Computed values

La₃Ga₅SiO₁₄ (langasite) in P3 was studied in r²SCAN shifted to the HSE06 gap, where its refractive index at long wavelengths equals 1.87, its electronic permittivity equals 3.48, its refractive index at 589 nm equals 1.89, its birefringence at long wavelengths equals 0.008, its birefringence at 589 nm equals 0.008 and its Abbe number equals 47. Measurements on La3Ga5SiO14 (P321) find a refractive index of 1.91 (single crystal, along c, typical value) and a size of the birefringence of 0.0112 (at 589.3 nm, optically positive, prism goniometry). LiAgBr₂ in P4̄m2 was studied in r²SCAN+rVV10 shifted to the HSE06 gap, where its refractive index at long wavelengths equals 1.82, its electronic permittivity equals 3.30, its refractive index at 589 nm equals 1.86, its birefringence at long wavelengths equals 0.013, its birefringence at 589 nm equals 0.013 and its Abbe number equals 27. Within r²SCAN+U shifted to the HSE06 gap, BaSr₇MnTi₇O₂₄ in R3m is found to have a refractive index at long wavelengths of 2.24, an electronic permittivity of 5.01, a refractive index at 589 nm of 2.33, a birefringence at long wavelengths of 0.001, a birefringence at 589 nm of 0.001 and a Abbe number of 18. LiTl₃F₆ in Fm3̄m was studied in r²SCAN shifted to the HSE06 gap, where its refractive index at long wavelengths equals 1.81, its electronic permittivity equals 3.29, its refractive index at 589 nm equals 1.86, its Abbe number equals 27, its onset of direct absorption at 1 per μm equals 4.31 eV and its calculated onset above band gap equals 0.01 eV. Within r²SCAN shifted to the HSE06 gap+SOC, BaCaPb in Pnma is found to have a refractive index at long wavelengths of 4.06, an electronic permittivity of 16.4, a refractive index at 589 nm of 3.63, a birefringence at long wavelengths of 0.246, a birefringence at 589 nm of 0.615 and an onset of direct absorption at 1 per μm of 0.48 eV. NaU3O8 in P-62m was studied in r²SCAN+U shifted to the HSE06 gap, where its refractive index at long wavelengths equals 2.16, its electronic permittivity equals 4.66, its refractive index at 589 nm equals 2.23, its birefringence at long wavelengths equals 0.034, its birefringence at 589 nm equals 0.022 and its Abbe number equals 21. Within r²SCAN+rVV10 shifted to the HSE06 gap, TlInSiS₄ in Pnma is found to have a refractive index at long wavelengths of 2.29, an electronic permittivity of 5.26, a refractive index at 589 nm of 2.41, a birefringence at long wavelengths of 0.102, a birefringence at 589 nm of 0.130 and a Abbe number of 15. Within r²SCAN+rVV10 shifted to the HSE06 gap, Ba₂SrSb₂ in P3̄m1 is found to have a refractive index at long wavelengths of 3.01, an electronic permittivity of 9.06, a refractive index at 589 nm of 3.35, a birefringence at long wavelengths of 0.114, a birefringence at 589 nm of 0.017 and an onset of direct absorption at 1 per μm of 1.19 eV. Within r²SCAN+rVV10 shifted to the HSE06 gap, Cs₂RbTlI₄ in P2/m is found to have a refractive index at long wavelengths of 1.84, an electronic permittivity of 3.38, a refractive index at 589 nm of 1.90, a birefringence at long wavelengths of 0.011, a birefringence at 589 nm of 0.014 and a Abbe number of 20. Within r²SCAN shifted to the HSE06 gap, CsZrF₅ in P4/mmm is found to have a refractive index at long wavelengths of 1.43, an electronic permittivity of 2.04, a refractive index at 589 nm of 1.44, a birefringence at long wavelengths of 0.041, a birefringence at 589 nm of 0.043 and a Abbe number of 77. Na₄Er₃BiS₈ in R3̄m was studied in r²SCAN shifted to the HSE06 gap, where its refractive index at long wavelengths equals 2.35, its electronic permittivity equals 5.54, its refractive index at 589 nm equals 2.49, its birefringence at long wavelengths equals 0.149, its birefringence at 589 nm equals 0.189 and its Abbe number equals 14. Tl₂Pb₂TeO₆ in C2/m was studied in r²SCAN shifted to the HSE06 gap, where its refractive index at long wavelengths equals 2.28, its electronic permittivity equals 5.21, its refractive index at 589 nm equals 2.43, its birefringence at long wavelengths equals 0.076, its birefringence at 589 nm equals 0.081 and its onset of direct absorption at 1 per μm equals 3.15 eV. Within r²SCAN+U shifted to the HSE06 gap, CeGa3(BO3)4 in R32 is found to have a refractive index at long wavelengths of 1.73, an electronic permittivity of 3.01, a refractive index at 589 nm of 1.75, a birefringence at long wavelengths of 0.056, a birefringence at 589 nm of 0.058 and a Abbe number of 81. Fr₂ZnF₆ in Fm3̄m was studied in r²SCAN shifted to the HSE06 gap, where its refractive index at long wavelengths equals 1.79, its electronic permittivity equals 3.19, its refractive index at 589 nm equals 2.84, its onset of direct absorption at 1 per μm equals 2.09 eV, its calculated onset above band gap equals 0.00 eV and its onset of direct absorption at 10 per μm equals 2.13 eV. RbHoSeS in R3m was studied in r²SCAN+rVV10 shifted to the HSE06 gap, where its refractive index at long wavelengths equals 2.21, its electronic permittivity equals 4.88, its refractive index at 589 nm equals 2.33, its birefringence at long wavelengths equals 0.093, its birefringence at 589 nm equals 0.124 and its Abbe number equals 14. SmO(OH) in P2₁/m was studied in r²SCAN shifted to the HSE06 gap, where its refractive index at long wavelengths equals 1.85, its electronic permittivity equals 3.44, its refractive index at 589 nm equals 1.88, its birefringence at long wavelengths equals 0.054, its birefringence at 589 nm equals 0.056 and its Abbe number equals 47.